Computed values

DFT-r2SCAN predicts that NaLuO2 (P63/mmc) has a volume of 13.2 Å³ per atom.

DFT-r2SCAN gives rock-salt YSb (Fm-3m) a volume of 29.9 Å³ per atom. When it is measured, the volume is 29.28 Å³/atom (diffraction).

r2SCAN+rVV10 gives rhombohedral TlGa(BO3)2 (R-3) a volume of 9.9 Å³ per atom.

r2SCAN+rVV10 gives TaWMo (Fmm2) a volume of 16.3 Å³ per atom.

DFT-r2SCAN predicts that K2SiS3 (C2/m) has a volume of 27.3 Å³ per atom.

DFT-r2SCAN predicts that rhombohedral LaUSe2 (R-3m) has a volume of 27.2 Å³ per atom.

DFT-PBEsol gives hexagonal AcCuSi (P63/mmc) a volume of 22.5 Å³ per atom.

r2SCAN+rVV10 gives cubic Ag4IBr3 (Pm-3m) a volume of 24.7 Å³ per atom.

r2SCAN+rVV10 predicts that tetragonal BaCoRuAs2 (I-4m2) has a volume of 20.2 Å³ per atom.

DFT-r2SCAN predicts that hexagonal magnesium carbodiimide (P63/mmc) has a volume of 10.8 Å³ per atom.

vdW-DF-cx predicts that trigonal disodium hexachloropalladate (P-31m) has a volume of 26.6 Å³ per atom.

DFT-r2SCAN predicts that B2 LuMg has a volume of 25.7 Å³ per atom. In experiments on it, the volume is 25.33 Å³/atom (diffraction).

HSE06+D3 gives monoclinic Tl2Cu2GeS4 (C2) a volume of 20.4 Å³ per atom.

r2SCAN+rVV10 predicts that orthorhombic ZnBeTe2 (Pmn21) has a volume of 25.1 Å³ per atom.

DFT-r2SCAN predicts that Na2LiLaV2O8 (P-3m1) has a volume of 12.7 Å³ per atom.

DFT-r2SCAN predicts that tetragonal Eu2TeF2 (I4/mmm) has a volume of 22.1 Å³ per atom.

r2SCAN+rVV10 gives trigonal ZnSnCl6 (P312) a volume of 22.2 Å³ per atom.

r2SCAN+rVV10 predicts that TlAlSi2As4 (C2/m) has a volume of 26.0 Å³ per atom.

DFT-r2SCAN gives monoclinic Na4P4O8N4H4·2H2O (C2/c) a volume of 10.6 Å³ per atom.

DFT-r2SCAN gives ZnAl2Ir2O7 (R3m) a volume of 10.3 Å³ per atom.

DFT-r2SCAN gives monoclinic CuGa (C2/m) a volume of 13.9 Å³ per atom.

DFT-r2SCAN gives tetragonal SrIr2Si2 (I4/mmm) a volume of 17.8 Å³ per atom.

DFT-r2SCAN gives Ti5AlSb2 (I4/mcm) a volume of 17.8 Å³ per atom.

DFT-PBE predicts that cubic PaRu3 (Pm-3m) has a volume of 16.5 Å³ per atom.